First-principles data

We ran HSE06 hybrid DFT on Ba2Ag6SnPb (Amm2) and found that its near-Fermi-level density of states (DOS, window half-width ≈ 0.4 eV) is 0.336 states/eV per atom.

When Cr2WRh9 (P-3m1) is calculated with HISS (remark: doubtful: the cell isn't fully relaxed), the near-Fermi-level density of states (DOS, window half-width ≈ 0.4 eV) is 0.560 states/eV per atom, the spin polarization P close to the Fermi level is 26.89 % and the largest single-site spin moment (m_max) is 3.473 μ_B.

We ran rVV10 on CuC2As3 (Cmcm) and found that its near-Fermi-level density of states (DOS, window half-width ≈ 0.4 eV) is 0.342 states/eV per atom.

When PtPd2Al (Fmmm) is calculated with HSE06 hybrid DFT, the near-Fermi-level density of states (DOS, window half-width ≈ 0.4 eV) is 0.396 states/eV per atom.

When HfSi5C4Ge2 (P3m1) is calculated with DFT-LDA, the near-Fermi-level density of states (DOS, window half-width ≈ 0.4 eV) is 0.235 states/eV per atom.

When FeIr3 (P4/mmm) (+3.6% equibiaxial strain in (110)) is calculated with LDA (VWN), the near-Fermi-level density of states (DOS, window half-width ≈ 0.4 eV) is 1.176 states/eV per atom and the largest single-site spin moment (m_max) is 2.393 μ_B.

When Nb8Ni3Ru (C2/m) (under biaxial strain of -3% in the (001) plane, other dimensions fixed) is calculated with DFT (PBEsol), the near-Fermi-level density of states (DOS, window half-width ≈ 0.4 eV) is 0.921 states/eV per atom, the energy difference ΔE with respect to the unstrained lattice is 40.35 meV per atom and the ⟨σ_∥⟩ (tension positive) is -14.94 GPa.

We ran OFR2 on Nb2CN (Imm2) and found that its near-Fermi-level density of states (DOS, window half-width ≈ 0.4 eV) is 0.507 states/eV per atom and its mixing energy relative to NbN and NbC in the P-6m2 structure is -30.23 meV per atom.

Experimentally, MnPt (P4/mmm) has an ordered moment of 4.3 μB (powder, for Mn, 295 K, neutron diffraction). When L10 MnPt is calculated with rMS-RPBEl, the near-Fermi-level density of states (DOS, window half-width ≈ 0.4 eV) is 0.418 states/eV per atom and the largest single-site spin moment (m_max) is 3.876 μ_B.

When Zr3AlC2 MAX phase (P63/mmc) is calculated with DFT-LDA, the near-Fermi-level density of states (DOS, window half-width ≈ 0.4 eV) is 0.326 states/eV per atom.

We ran DFT (PBEsol) on Y2ZrC3 (C2/m) and found that its near-Fermi-level density of states (DOS, window half-width ≈ 0.4 eV) is 0.629 states/eV per atom and its highest Γ-point phonon frequency of the simulation cell is 551.4 cm^-1.

When CrCo2 (C2/m) (lattice fixed to that of CrRh2) is calculated with r2SCAN meta-GGA, the near-Fermi-level density of states (DOS, window half-width ≈ 0.4 eV) is 0.996 states/eV per atom, the spin polarization P close to the Fermi level is -32.13 % and the largest single-site spin moment (m_max) is 3.376 μ_B.

We ran TPSS on Si6GeCSn4 (C2) and found that its near-Fermi-level density of states (DOS, window half-width ≈ 0.4 eV) is 0.137 states/eV per atom.

We ran r2SCAN meta-GGA on SrNi2Zn2 (Fmmm) and found that its near-Fermi-level density of states (DOS, window half-width ≈ 0.4 eV) is 0.495 states/eV per atom and its highest Γ-point phonon frequency of the simulation cell is 219.9 cm^-1.

When TiNbRu4Rh2Al4 (C2/m) is calculated with HISS, the near-Fermi-level density of states (DOS, window half-width ≈ 0.4 eV) is 0.181 states/eV per atom and the mixing energy relative to TiRu2RhAl2 and NbRu2RhAl2 in the Cmmm structure is -11.79 meV per atom.

When SnGe5P6 (Cm) is calculated with rMS-RPBEl, the near-Fermi-level density of states (DOS, window half-width ≈ 0.4 eV) is 0.047 states/eV per atom.

In the lab, Lu2V2O7 (Fd-3m) shows an ordered moment of 0.95 μB (powder, for V, 5 K, SQUID saturation moment per V). When pyrochlore Lu2V2O7 is calculated with r²SCAN+SOC, the near-Fermi-level density of states (DOS, window half-width ≈ 0.4 eV) is 0.232 states/eV per atom, the largest single-site spin moment (m_max) is 1.017 μ_B and the largest orbital moment magnitude on any atom is 0.018 μ_B.

When Nb2Au3 (Fmmm) is calculated with TASK, the near-Fermi-level density of states (DOS, window half-width ≈ 0.4 eV) is 0.632 states/eV per atom.

When Sc4HfTiIr6 (C2/m) (-0.5% biaxial strain in the (100) plane) is calculated with HSE06 hybrid DFT, the near-Fermi-level density of states (DOS, window half-width ≈ 0.4 eV) is 0.271 states/eV per atom, the energy difference ΔE with respect to the unstrained lattice is 1.042 meV per atom and the ⟨σ_∥⟩ (tension positive) is -1.996 GPa.

We ran DFT-LDA on Sn5SiP6 (Cm) and found that its near-Fermi-level density of states (DOS, window half-width ≈ 0.4 eV) is 0.108 states/eV per atom.

When V6Mo3ZnRu2 (Immm) is calculated with DFT (PBEsol), the near-Fermi-level density of states (DOS, window half-width ≈ 0.4 eV) is 0.740 states/eV per atom, the Voigt–Reuss–Hill shear modulus is 100.6 GPa, the polycrystalline Young's modulus (Hill) is 264.6 GPa, the Voigt-Reuss-Hill Poisson ratio ν_VRH is 0.316, the v_L (polycrystal) is 6.519 km s⁻¹ and the polycrystalline transverse sound velocity is 3.384 km s⁻¹.

In the lab, CoAl (Pm-3m) shows a Young's modulus of 300 GPa. When CsCl-type CoAl is calculated with DFT (PBEsol), the near-Fermi-level density of states (DOS, window half-width ≈ 0.4 eV) is 0.505 states/eV per atom, the Voigt–Reuss–Hill shear modulus is 126.3 GPa, the polycrystalline Young's modulus (Hill) is 311.5 GPa, the highest Γ-point phonon frequency of the simulation cell is 370.8 cm^-1, the Voigt-Reuss-Hill Poisson ratio ν_VRH is 0.233 and the v_L (polycrystal) is 7.562 km s⁻¹.

When TiAuAl (Cmcm) is calculated with optB88-vdW, the near-Fermi-level density of states (DOS, window half-width ≈ 0.4 eV) is 0.876 states/eV per atom.

We ran HSE06 hybrid DFT on Mg2LaGdSc4Pt4 (C2/m) and found that its near-Fermi-level density of states (DOS, window half-width ≈ 0.4 eV) is 0.620 states/eV per atom, its spin polarization P close to the Fermi level is -1.30 % and its largest single-site spin moment (m_max) is 7.218 μ_B.